compound, space group, system, functional, remark, result, observed
goslarite (ZnSO4·7H2O), -, -, vdW-DF3-opt2, -, isotropic shear modulus 11.8 GPa; isotropic Young's modulus 31.2 GPa; isotropic Poisson's ratio 0.321; elastic constant C11 41.6 GPa; elastic constant C12 23.7 GPa; elastic constant C13 23.4 GPa, -
C14 YOs2, P6_3/mmc, -, optB86b-vdW, -, magnetic moment 0.00 μB/atom, -
C15 LaRh2, -, -, r²SCAN, -, lattice constant a 7.650 Å, a = 7.64 Å (experimental value quoted from earlier work)
diamond-cubic Ge, Fd-3m, -, r2SCAN+rVV10, -, highest phonon at Γ with LO-TO splitting 299 cm⁻¹, "zone-centre LO phonon 300.7 cm⁻¹ (TO and LO equal, Raman)"
perovskite KMgF3, Pm-3m, -, HSE06+D3, the highest polar mode's, TO phonon at Γ 483 cm⁻¹, -
chalcopyrite CuGaTe2, I-42d, -, BLYP, -, lattice constant a 6.240 Å; lattice constant c 12.469 Å, "a = 6.013, c = 11.93 Å (chalcopyrite, 298 K)"
alpha-FeP4, -, at the r2SCAN geometry, HISS, -, calculated least direct gap 2.50 eV, "band gap 0.32 eV (monoclinic, 300 K, thermal gap, twice the resistivity activation energy, resistivity vs temperature)"
L21 Co2TiSi, -, -, HSE06, -, formation energy -0.69 eV/atom, "formation enthalpy -245 kJ/mol, or -0.636 eV per atom (give or take 0.018, at 298 K, by direct synthesis calorimetry)"
chalcopyrite CuAlS2, -, -, r2SCAN+rVV10, -, lattice constant a 5.277 Å; lattice constant c 10.448 Å, "a = 5.312, c = 10.42 Å (diffraction)"
rhombohedral perovskite LaAlO3, -, -, r²SCAN, -, elastic constant C33 409 GPa; elastic constant C44 123 GPa; elastic constant C66 110 GPa, "C33 411 GPa (Brillouin scattering and ultrasound), C44 121 GPa (Brillouin scattering and ultrasound), C66 93 GPa (Brillouin scattering and ultrasound)"
Cl1 O3 Rb1, R3m, -, LDA, without LO-TO splitting, highest zone-center phonon 936 cm-1, -
Au1 I3 Rb1, C2/m, structure relaxed with r2SCAN+rVV10, mBJ, -, calculated band gap 0.48 eV, "band gap 1.11 eV (distorted double perovskite, monoclinic, powder absorption spectroscopy)"
Ba1 O5 Y2 Zn1, Pnma, -, HSEsol, "of the electrons alone, at long wavelengths", refractive index 2.01; birefringence 0.0174, -
Cr3Si-type Mo3Al, -, -, rev-vdW-DF2, -, formation energy -0.23 eV/atom, -
orthorhombic SrH2, -, -, GGA-PBE, -, volume 14.9 Å³/atom, "volume 14.93 Å³/atom (293 K, diffraction)"
magnetite (Fe3O4), Fd-3m, -, BEEF-vdW, -, bulk modulus 162 GPa, "bulk modulus 181 GPa (cubic inverse spinel, 300 K, X-ray diffraction in diamond anvil cell)"